ScZrSi2As2 in P4mm, #99 by DFT (LDA) => atomic volume 17.3 Å^3/atom
Zn3Se2Te in Pmm2, #25 by Stillinger-Weber (force field) => atomic volume 24.7 Å^3/atom
AgGa2Ge in P4/mmm, #123 by PET-OMat-S (machine-learned potential) (remark: doubtful: it relaxed to a cell whose proportions differ from the given one's by over 8%) => atomic volume 19.0 Å^3/atom
Hg2Zn3S5 in R3m, -1% uniaxial strain along [11-20] by DFT (PBEsol) => atomic volume 21.4 Å^3/atom
Ta2Nb2CN in P3m1, #156, -1% biaxial strain parallel to (11-20) by HSE12s+SOC => atomic volume 13.3 Å^3/atom
LaCo2B2 in I4/mmm, #139 by r²SCAN+SOC => atomic volume 13.2 Å^3/atom
Zr3Ru3Ir3AlIn2 in Imm2, #44 by hybrid DFT (HSE06) => atomic volume 16.2 Å^3/atom
chalcopyrite CuAlS2 in I-42d, +1.5% biaxial strain in the (110) plane by DFT (PBEsol) => atomic volume 18.4 Å^3/atom; vs lab value: unstrained CuAlS2 (I-42d): volume = 18.38 Å³/atom (diffraction)
Mg5CdS3Se3 in Pmm2, #25 by vdW-DF2 => atomic volume 21.1 Å^3/atom
ZrCrN in P4/nmm, #129 by MACE-MPA-0 (machine-learned potential) => atomic volume 12.5 Å^3/atom
Zr2Co2Ag in Immm, +0.75% biaxial strain in the (001) plane by hybrid DFT (HSE06) (remark: doubtful: it relaxed to a cell whose proportions differ from the given one's by over 8%) => atomic volume 17.7 Å^3/atom
Ti2Mo2GeSi in P4mm by hybrid DFT (HSE06) => atomic volume 15.5 Å^3/atom